First-principles data

PBE gives a (110)-oriented surface of CoMnTaSc in P4mm (4.3 Å film) (remark: doubtful: it includes the strain energy of another functional's geometry) a surface energy of 2.03 J/m².
r2SCAN predicts that the neutral v(Ge) defect (site 5 of 11) in Ge11Si in P3m1 (48-atom cell) (remark: doubtful) has a net spin moment of the cell of 0.222 μB and a largest spin moment on one atom of 0.070 μB.
HSE06@PBE predicts that a two-dimensional (2D) nanosheet of SnGeSe2 in P21/m (2 layers) has a computed smallest direct gap of 1.343 eV.
SevenNet-l3i5 (machine-learned potential) gives Pd substituting for Cu in CaCuP in P63/mmc (1 in 8) a substitution energy of -0.44 eV.
MACE-MPA-0 (machine-learned potential) predicts that Pb5S3Te2 in R-3m (remark: without LO-TO splitting) has a highest zone-center phonon frequency of 237 cm⁻¹.
PBEsol predicts that a (010)-oriented surface of TaLiO3 in Cmcm (11.3 Å film) has a mean distance to the nearest neighbour of 1.873 Å, a distance between the film's outermost nuclei of 9.757 Å and a shortest distance between two atoms of 1.784 Å.
PBEsol predicts that Al2GaScO6 in P1 has a density of 4.121 g/cm³, a mean distance to the nearest neighbour of 1.819 Å and a mean distance from Sc to its 6 nearest neighbours of 2.094 Å.
PBEsol predicts that a (001)-oriented surface of NbYO4 in P2/c (7.9 Å film) has an electron affinity of 3.65 eV.
LDA predicts that B4N2AsP in R3m has a density of states within about 0.2 eV of the Fermi level of 0.060 states/eV per atom.
PBE+D3 predicts that the Zn(Ga) defect in GaInS2 in R3m (1 in 7) has a substitution energy of 0.46 eV.
PBE predicts that the Mg(Zn) defect (site 1 of 2) in In2Zn2CdO6 in R3m (1 in 8) has a lattice constant a of 3.493 Å, a lattice constant c of 43.62 Å, a mean distance from the doped site to its 4 nearest neighbours of 2.071 Å and a change in volume per atom of -0.113 %.
PBEsol gives the (100) surface of Ag2Ti2SiGe in Pmn21 (7.6 Å film) a work function of 4.32 eV.
bond-order (force field) gives a (110)-oriented surface of sphalerite ZnTe (13.1 Å film) a surface energy of 0.74 J/m². When it is measured, the surface energy is 0.56 J/m² ((110) face, fracture energy, fracture experiments).
r2SCAN gives the neutral v(Br) defect in K2BrCl in P4/mmm (32-atom cell) a net spin moment of the cell of 1 μB and a largest spin moment on one atom of 0.011 μB.
PBEsol predicts that GaTiSb in Fdd2 has a formation energy of -0.41 eV per atom.
PBE predicts that VZr3C2N2 in C2/m has a volume of 11.6 Å³ per atom.
LDA gives Mg7CaO2F12 in Pm (remark: doubtful: the cell isn't fully relaxed) a formation energy of -3.53 eV per atom.
PBE gives a (10-10)-oriented surface of 2H-AlN (10.8 Å film) an ionization potential of 5.63 eV. Measurements on AlN (P63mc) find an ionisation energy of 9.5 eV (air-exposed epitaxial film, unchanged after sputter and anneal, synchrotron ARUPS).
PET-MAD-S 1.6+D3(BJ) (machine-learned potential) predicts that a two-dimensional (2D) nanosheet of SnMg2Br6 in C2/m (2 layers) has a cleavage energy of 0.18 J/m².
PET-OMAD-S (machine-learned potential) gives a (100)-oriented surface of B27 TiSi (9.7 Å film) a surface energy of 2.49 J/m².
r2SCAN+D4 gives Ag3CuBr4 in P-43m a volume of 27.8 Å³ per atom.
optB88-vdW predicts that a two-dimensional (2D) nanosheet of Pt2SSe3 in Pm (2 layers) (remark: doubtful) has an ionization potential of 5.09 eV.
HSE06@PBE predicts that a two-dimensional (2D) nanosheet of Bi2OS2 in P4/nmm (1 layer) has a computed smallest direct gap of 1.284 eV. As measured, Bi2OS2 (P4/nmm) has an optical gap of 0.99 eV (from a Tauc plot that assumes a direct transition, at an unstated temperature, by diffuse reflectance, on a powder).
PBEsol predicts that neutral antisite vanadium on the Fe sublattice in AlFe2V in Fm-3m (32-atom cell) has a density of states within about 0.4 eV of the Fermi level of 0.415 states/eV per atom, a spin polarisation near the Fermi level of -8.39 %, a net spin moment of the cell of 2.818 μB and a largest spin moment on one atom of 1.179 μB.